DFT results

Task: estimate the DFT (r2SCAN) result for Tb3SnB [Pm-3m, #221].
Answer: volume 25 Å³ per atom

Task: estimate the DFT (r2SCAN) result for Ti2Fe3Co4Si3 [P-3m1, #164].
Answer: volume 11 Å³ per atom

Task: estimate the DFT (r2SCAN) result for MgTiNb2 [P6_3/mmc, #194].
Answer: volume 19 Å³ per atom

Task: estimate the r2SCAN+rVV10 result for Ag5S3 [C2, #5].
Answer: volume 20 Å³ per atom

Q: What does DFT (r2SCAN) give for LaSn3Si3 [R-3, #148]?
A: The volume is 24 Å³ per atom.

Q: What does DFT (r2SCAN) give for LiCoSi [Pnma]?
A: The volume is 11 Å³ per atom.

Q: What does DFT (r2SCAN) give for ZnFe2GeN4 [I-4, #82]?
A: The volume is 11 Å³ per atom.

Q: What does SCAN give for K2NaZrSeBrF4 [I4mm, #107]?
A: The volume is 22 Å³ per atom.

As measured, MgSc2S4 (Fd-3m) has a volume of 21.43 Å³/atom (diffraction).
Q: What does DFT (r2SCAN) give for spinel magnesium scandium sulfide?
A: The volume is 22 Å³ per atom.

Q: What does DFT (r2SCAN) give for Mg2Zn2SiN4 [Pbca, #61]?
A: The volume is 12 Å³ per atom.

Task: estimate the DFT (r2SCAN) result for Na2CoAlO4 [R-3m].
Answer: volume 9 Å³ per atom

Q: What does DFT (r2SCAN) give for BiAl(BO3)2 [C2, #5]?
A: The volume is 13 Å³ per atom.

Task: estimate the DFT (r2SCAN) result for TlAgS2 [P2/c, #13].
Answer: volume 26 Å³ per atom

Q: What does DFT (r2SCAN) give for Ir2O3F [P-1, #2]?
A: The volume is 11 Å³ per atom.

Q: What does DFT (r2SCAN) give for ScGaO [P-1, #2]?
A: The volume is 14 Å³ per atom.

Q: What does DFT (r2SCAN) give for AgNOF4 [P2_1/m, #11]?
A: The volume is 14 Å³ per atom.

Task: estimate the DFT (r2SCAN) result for CaFeC2 [Amm2].
Answer: volume 13 Å³ per atom

Q: What does DFT (r2SCAN) give for Y2MoN4 [P2_1/c, #14]?
A: The volume is 14 Å³ per atom.

Q: What does DFT (r2SCAN) give for Sc3AlO6 [R-3]?
A: The volume is 11 Å³ per atom.

Q: What does DFT (r2SCAN) give for Zn2HfO4 [Cc, #9]?
A: The volume is 12 Å³ per atom.

Task: estimate the DFT (r2SCAN) result for ThOsSiO [P4/nmm, #129].
Answer: volume 17 Å³ per atom

Q: What does r2SCAN+rVV10 give for Cu2SiO3(SeO3) [P-1, #2]?
A: The volume is 13 Å³ per atom.

Q: What does hybrid DFT (HSE06) give for Cs3CoFe3O8 [P1, #1]?
A: The volume is 19 Å³ per atom.

Q: What does DFT (r2SCAN) give for MoPO4 [Cmcm, #63]?
A: The volume is 12 Å³ per atom.